DFT results

Crystal	Symmetry	System	Method	Remark	Electron affinity [eV]	expt.
ZnBi2O4	C2/m, monoclinic	(010) surface, 8.5 Å film	r2SCAN meta-GGA	-	2.95	-
CoAsO4	Imma, orthorhombic	(110) surface, 8.0 Å film	GGA-PBEsol	-	5.28	-
RbLi2BiCl6	R-3, rhombohedral	(11-20) surface, 13.1 Å film	BLYP+D3(BJ)	doubtful: the cells may differ in a second way, such as a distortion that only some of them made, so their differences needn't come from the stated change	3.43	-
MgCd4Se5	I-4, tetragonal	(100) surface, 19.1 Å film	r2SCAN+D3(BJ)	-	4.88	-
LaTlSSe	R3m, rhombohedral	(11-20) surface, 10.7 Å film	DFT-LDA	-	3.02	-
Al5P2As3	C2	(100) surface, 17.7 Å film	DFT-LDA	-	4.56	-
MgZn4O5	Immm	(010) surface, 8.5 Å film	HISS	-	2.57	Zn0.8Mg0.2O (P63mc): electron affinity 3.7 eV (film, UPS and UV-vis Tauc gap)
Cd2Zn3S5	Cm, monoclinic	(010) surface, 3.9 Å film	r2SCAN meta-GGA	-	3.40	-